Calculated properties

1. monoclinic W10Ge10Si9 (#12), spin-unpolarized: r2SCAN mean atomic volume 15.1 Å^3/atom
2. monoclinic BaAlGeN3 (#9): HSE06 mean atomic volume 13.6 Å^3/atom
3. rhombohedral Hf2N3H2 (#166): r2SCAN+D4 mean atomic volume 10.1 Å^3/atom
4. rhombohedral MgPt3 (#166): r2SCAN mean atomic volume 17.3 Å^3/atom [expt.: MgPt3 (P4/mmm): volume = 14.00 Å³/atom (diffraction)]
5. monoclinic MgHf4Ti7N12 (#10): r2SCAN mean atomic volume 10.3 Å^3/atom
6. orthorhombic MoNiPt (#59): r2SCAN mean atomic volume 13.7 Å^3/atom
7. monoclinic RbAlS2 (#15): r2SCAN+rVV10 mean atomic volume 27.6 Å^3/atom
8. orthorhombic Tl2TiO3 (#62): r2SCAN mean atomic volume 19.4 Å^3/atom
9. Na2BiSbO6 (Pnn2): r2SCAN mean atomic volume 13.1 Å^3/atom
10. cubic TaNiGe (#216): r2SCAN mean atomic volume 15.5 Å^3/atom
11. monoclinic Hf15MoGe16 (#8): r2SCAN mean atomic volume 18.0 Å^3/atom
12. cubic Pd3AuN (#221): r2SCAN mean atomic volume 14.1 Å^3/atom
13. hexagonal NaTaS2 (#194): r2SCAN mean atomic volume 17.7 Å^3/atom
14. monoclinic KSr2Y2Ge2O8(AsO4) (#11): HSE06 mean atomic volume 15.9 Å^3/atom
15. CsCuSnS3 (P4/mcc): HSE06 mean atomic volume 32.3 Å^3/atom
16. ZnSO4·H2O (C2/c): r2SCAN mean atomic volume 9.8 Å^3/atom [expt.: volume = 9.83 Å³/atom (diffraction)]